Simulation summary

[RPBE] A15 V3Sn (space group Pm-3n): formation energy = 0.0 eV per atom; vs experiment: formation enthalpy -66.9 kJ/mol, or -0.173 eV/atom (cubic, 298 K)
[r2SCAN+D3] Ni3Sn-type Mg₀.₇₅Cd₀.₂₅: lattice constant a = 6.234 Å, lattice constant c = 4.939 Å; vs experiment: a = 6.26, c = 5.07 Å (D0_19, phase below 160 °C)
[r2SCAN-L] B2 RuAl (space group Pm-3m): volume = 13 Å³ per atom; vs experiment: volume 13.39 Å³/atom (diffraction)
[LAK] L21 Co₂MnSi: formation energy = -0.3 eV per atom; vs experiment: formation enthalpy -169 kJ/mol, or -0.439 eV per atom (at 298 K, by direct synthesis calorimetry)
[PBE0] forsterite (Mg₂SiO₄), at the r²SCAN equilibrium geometry: calculated least direct gap = 7.44 eV; vs experiment: optical gap 8.4 eV (optical absorption and reflectivity)
[r2SCAN0] calcite-type FeCO₃: bulk modulus = 130 GPa; vs experiment: bulk modulus 117 GPa (calcite structure, powder, 300 K, high-pressure XRD)
[PBE0] Cs2SnI6 (space group Fm-3m): lattice constant a = 11.941 Å; vs experiment: a = 11.628 Å (cubic vacancy-ordered perovskite, powder XRD)
[revPBE] langasite-type Ca₃Ga₃TaSi₂O₁₄: volume = 13 Å³ per atom; vs experiment: volume 12.35 Å³/atom (diffraction)
[B3LYP] Li2SiO3 (space group Cmc21): formation energy = -2.8 eV per atom; vs experiment: formation enthalpy -1649.5 kJ/mol (orthorhombic, 298.15 K)
[PBE+D3] Zn₂GeO₄ (space group R3̄, no. 148): lattice constant a = 14.353 Å, lattice constant c = 9.599 Å; vs experiment: a = 14.233, c = 9.526 Å (undoped, XRD Rietveld refinement)
[vdW-DF2] alpha-As (remark: it relaxed far from the starting structure): calculated band gap = 0.0 eV; vs experiment: As (grey amorphous): band gap 1.2 eV (300 K)
[PBEsol, harmonic, on the crystal relaxed again in that] wurtzite GaN (space group P63mc): highest phonon at Γ with LO-TO splitting = 717 cm⁻¹; vs experiment: zone-centre LO phonon 91 meV, or 734 cm⁻¹
[DFT-r2SCAN] Cs₃Bi₂I₆Cl₃ (space group P3̄m1, no. 164): calculated band gap = 2.4 eV; vs experiment: band gap 2.07 eV
[DFT-HSE06] L12 FeNi3 (space group Pm-3m): bulk modulus = 180 GPa
[PBE+U] β-NaFeO₂ (remark: in its own antiferromagnetic order): magnetic moment = 0.0 μB per atom; vs experiment: NaFeO2 (R-3m): saturation moment per atom 1.25 μB (in a saturating field, pulsed-field magnetization to 25 T)
[LC-ωPBE] α-CuN₃, at the r²SCAN equilibrium geometry: calculated band gap = 6.9 eV; vs experiment: band gap 4.17 eV
[r2SCAN+rVV10] rock-salt RbBr: formation energy = -2.0 eV per atom; vs experiment: formation enthalpy -394.6 kJ/mol (cubic, 298 K)
[DFT-HSE06] hexagonal perovskite Ba₃MgSb₂O₉: formation energy = -2.3 eV per atom
[r2SCANh] LuNiC2 (space group Amm2): lattice constant a = 3.467 Å, lattice constant b = 4.443 Å, lattice constant c = 5.921 Å; vs experiment: a = 3.447, b = 4.473, c = 5.979 Å (orthorhombic CeNiC2-type, Amm2 setting, powder XRD, on the paper's own axes)
[r2SCANh] gamma′-Ni₃Al: lattice constant a = 3.520 Å; vs experiment: a = 3.57 Å (γ')
[DFT-r2SCAN] zircon-type YAsO₄: volume = 13 Å³ per atom; vs experiment: volume 12.40 Å³/atom (diffraction)
[rev-vdW-DF2] monoclinic GeP (space group C2/m, no. 12): lattice constant a = 15.070 Å, lattice constant b = 3.678 Å, lattice constant c = 9.193 Å, cell angle β = 99.91 degrees; vs experiment: a = 15.195, b = 3.634, c = 9.194 Å (single crystal, single-crystal X-ray diffraction, on the paper's own axes)
[DFT-r2SCAN] WCl₄ (space group C2/m, no. 12): formation energy = -1.0 eV per atom; vs experiment: formation enthalpy -443 kJ/mol (298 K)
[DFT-PBE] NaCl-type HfC: volume = 13 Å³ per atom
[RPBE] Ba3Ta2Se9 (space group P21/c) (remark: it relaxed far from the starting structure): formation energy = -1.2 eV per atom
[vdW-DF2] diopside (CaMgSi₂O₆): formation energy = -3.2 eV per atom; vs experiment: formation enthalpy -3200.5 kJ/mol (diopside, 298 K)
[mBJ] YbB₆ (space group Pm3̄m, no. 221), at the r²SCAN equilibrium geometry: calculated band gap = 0.0 eV; vs experiment: band gap 0.32 eV (cubic hexaboride (CsCl-type arrangement), single crystal, 30 K, ARPES with K-dosing and non-parabolic dispersion fits)
[DFT (LDA)] hexagonal CdS: volume = 24 Å³ per atom; vs experiment: volume 25.12 Å³/atom (diffraction)
[evGW0] beta-Ga₂O₃, at the r²SCAN equilibrium geometry: calculated band gap = 5.1 eV; vs experiment: band gap 4.9 eV (monoclinic)
[BEEF-vdW] Co3Al2Si3O12 (space group Ia-3d): spin moment of Co = 2.58 μB
[r2SCAN+D3] Cs₂AgSbCl₆ double perovskite: formation energy = -1.6 eV per atom
[DFT-r2SCAN] In(OH)₃ (space group R3̄, no. 148): volume = 9 Å³ per atom